{"formula": "alpha-lanthanum dicarbide", "xc": "r2SCAN+D4", "lattice constant a [Å]": 3.939, "lattice constant c [Å]": 6.564, "measured": "a = 3.934, c = 6.572 Å (CaC2 type, 297 K, neutron diffraction)"}
{"formula": "OsGe2 (osmium digermanide)", "sg": "C2/m, No. 12", "xc": "AM05", "lattice constant a [Å]": 8.984, "lattice constant b [Å]": 3.078, "lattice constant c [Å]": 7.649, "cell angle β [degrees]": 119.11}
{"formula": "Al2NiY", "sg": "Cmcm, No. 63", "xc": "vdW-DF2", "lattice constant a [Å]": 4.112, "lattice constant b [Å]": 10.455, "lattice constant c [Å]": 6.945}
{"formula": "C-type dysprosia", "xc": "revTPSS", "lattice constant a [Å]": 10.610, "measured": "a = 10.667 Å (cubic C-type (bixbyite))"}
{"formula": "Cs2Ag2TiS4", "sg": "P42/mcm", "xc": "revPBE+D3", "lattice constant a [Å]": 5.970, "lattice constant c [Å]": 13.654, "measured": "a = 6.024, c = 13.566 Å (153 K, X-ray diffraction)"}
{"formula": "ClNa3O4W", "sg": "P4/nmm, No. 129", "xc": "DFT-PBE", "lattice constant a [Å]": 7.606, "lattice constant c [Å]": 5.407, "measured": "a = 7.518, c = 5.36 Å (293 K, diffraction)"}
{"formula": "RuIn3", "sg": "P42/mnm", "xc": "HSE06+D3", "lattice constant a [Å]": 6.927, "lattice constant c [Å]": 7.125, "measured": "a = 7.003, c = 7.247 Å (diffraction)"}
{"formula": "BaI4O12Pd", "sg": "P1, No. 1", "xc": "DFT-HSE06", "lattice constant a [Å]": 5.968, "lattice constant b [Å]": 7.446, "lattice constant c [Å]": 8.144, "cell angle α [degrees]": 105.16, "cell angle β [degrees]": 95.11, "cell angle γ [degrees]": 112.49}